{"formula": "KCoNiIn9", "sg": "P-6m2, No. 187", "xc": "PET-MAD-S 1.6 (machine-learned potential)", "volume [Å³/atom]": 23.5}
{"formula": "body-centered tetragonal ZnO", "xc": "DFT (PBEsol)", "volume [Å³/atom]": 12.4, "experimental value": "ZnO (P63mc): volume 11.90 Å³/atom (293 K, diffraction)"}